Calculated properties

1. CuLuOTe in P4/nmm: r2SCAN+D3(BJ)-ATM frequency of the lowest Γ-point optical mode (negative values denote imaginary frequencies) 50.25 cm⁻¹, mean high-frequency relative permittivity 8.263, isotropically averaged refractive index n(λ → ∞) 2.874, signed birefringence (n<sub>ε</sub> − n<sub>ω</sub>) -0.183
2. Ag3NbS2TeSe in Cm: PET-OMat-S (machine-learned potential) elastic-constant Debye temperature T<sub>D</sub> 166.3 K
3. Ga<sub>4</sub>BAs<sub>5</sub> in I-4m2, uniaxial strain ε = -1% along [100]: CHGNet 0.3.0 (machine-learned potential) frequency of the lowest Γ-point optical mode (negative values denote imaginary frequencies) 27.27 cm⁻¹
4. AlLuLa<sub>2</sub>O<sub>6</sub> in R-3: PBEsol elastic modulus C<sub>44</sub> 27.03 GPa, highest zone-center phonon frequency of the computed cell 695.9 cm⁻¹, ν (Hill average) 0.399, v<sub>L</sub> (polycrystal) 5.291 km/s, transverse elastic wave velocity in the polycrystal 2.170 km/s, elastic-constant Debye temperature T<sub>D</sub> 314.4 K
5. NiLaMgSi<sub>2</sub> in I-4m2: PBEsol (remark: doubtful) unscreened plasma energy averaged over polarisation directions 3.592 eV, Drude ħω_p (ab-plane component) 3.805 eV
6. NiLa<sub>2</sub>Ge<sub>3</sub> in Pmm2: PBEsol bulk modulus B<sub>0</sub> 87 GPa
7. Rh2O3(II)-type indium oxide, biaxial ε<sub>∥</sub> = +3%, (001) plane: r²SCAN (remark: without LO-TO splitting) ω<sub>max</sub>(Γ) 617 cm⁻¹ [observed: In2O3 (Ia-3): highest zone-centre phonon 636 cm⁻¹ (at 10 K, by Raman spectroscopy, on a single crystal)]
8. Hg4RhNi in I4/mmm: HISS cell volume per atom 20.4 A^3/atom
9. InTlSeCl<sub>6</sub> in I-4, uniaxial strain ε = -2.4% along [001]: r²SCAN mean lateral strain ε<sub>lat</sub> 0.887 %
10. LiLuOS in P4/nmm, on the lattice of LiLaOS: r²SCAN average nearest-neighbor distance ⟨d<sub>NN</sub>⟩ 2.389 Å, mean bond length between the Lu site and its 4 nearest neighbours 2.249 Å
11. CaScS2 in R-3m: PET-OMat-S (machine-learned potential) heat of formation -1.98 eV/atom
12. Al<sub>2</sub>GaIn<sub>3</sub>Sb<sub>6</sub> in P3m1: PBEsol cell volume per atom 31.7 A^3/atom